1. Ru4Pt (P-3m1): LDA DOS within ~0.2 eV of E_F 0.983 states/eV per atom
2. LiAlO2 (P41212), +1.6% biaxial strain in the (001) plane, other dimensions held: PBE0@PBE theoretical lowest direct bandgap 7.022 eV
3. hexagonal W3Ru3AlSi2 (P-62m), at 4 GPa: PBE a-axis length 6.123 angstrom, length of lattice vector c 3.968 angstrom, volumetric mass density 12.09 g cm⁻³, average nearest-neighbor distance 2.456 angstrom, shortest bond length from W to its first coordination sphere 2.677 angstrom, distance from W to its farthest first-shell neighbor 3.384 angstrom
4. tetragonal LuCuSSe (I41md): PBE mean atomic volume 20.8 Å³ per atom
5. SnGeSe2, two-dimensional crystal: PBE a-axis length 4.108 angstrom, unit-cell edge length b 4.425 angstrom, average nearest-neighbor distance 2.626 angstrom, out-of-plane distance between the outermost atoms 2.692 angstrom
6. tetragonal Nb2O5 (I4/mmm), at 2 GPa: PBEsol mean atomic volume 18.5 Å³ per atom [experimental value: Nb2O5 (C2/c) at ambient pressure: volume 11.91 Å³/atom (diffraction)]
7. Ir2P (Fm-3m): PBEsol DOS within ~0.2 eV of E_F 0.312 states/eV per atom, mean carrier speed at the Fermi energy 9.607 10⁵ m/s, modulus of rigidity (Hill average) 104.5 GPa, polycrystalline Young's modulus (Hill) 281.6 GPa, second-order elastic constant C11 632.5 GPa, second-order elastic constant C12 145.4 GPa
8. cubic ZrTiIr4 (F-43m): PBEsol mean atomic volume 16.1 Å³ per atom
9. In4Ga3AlN8 (P3m1), -1% biaxial strain in the (11-20) plane: r2SCAN a-axis length 3.336 angstrom, length of lattice vector c 21.74 angstrom, volumetric mass density 6.343 g cm⁻³, average nearest-neighbor distance 2.002 angstrom, shortest bond length from Ga to its first coordination sphere 1.921 angstrom, distance from Ga to its farthest first-shell neighbor 2.025 angstrom
10. cubic CsI (Fm-3m), +2% biaxial strain in the (111) plane: PBEsol mean atomic volume 56.2 Å³ per atom [experimental value: unstrained CsI (Pm-3m): volume 47.62 Å³/atom (diffraction)]
11. cubic AgCu2In (F-43m): r²SCAN+SOC DOS within ~0.2 eV of E_F 0.256 states/eV per atom, mean carrier speed at the Fermi energy 13.34 10⁵ m/s
12. trigonal HfMo5CN5 (P3m1), -3% biaxial strain in the (11-20) plane: PET-OMAD-S (machine-learned potential) mean atomic volume 9.8 Å³ per atom
13. tetragonal BaSrHf2O6 (P4/mmm), -0.8% biaxial strain in the (110) plane: PBEsol a-axis length 4.120 angstrom, length of lattice vector c 8.183 angstrom, volumetric mass density 8.105 g cm⁻³, average nearest-neighbor distance 2.213 angstrom, shortest bond length from O to its first coordination sphere 2.020 angstrom, distance from O to its farthest first-shell neighbor 2.072 angstrom
14. Y2ScAlN4 (R-3m), +1% biaxial strain in the (10-10) plane: LDA mean atomic volume 11.9 Å³ per atom
15. orthorhombic Ba7Co4Ge9 (Fmm2): PBE a-axis length 10.29 angstrom, unit-cell edge length b 24.59 angstrom, length of lattice vector c 8.712 angstrom
16. Hf4AuAgAl6 (C2/m), -2% biaxial strain in the (001) plane: PBEsol (remark: doubtful) ΔE vs. the undeformed cell 13.15 meV/atom